SrAl2O4 [Fd-3m] by DFT-r2SCAN => average volume per atom 11.6 Å3/atom [experiment: SrAl2O4 (P21): volume = 13.71 Å³/atom (diffraction)]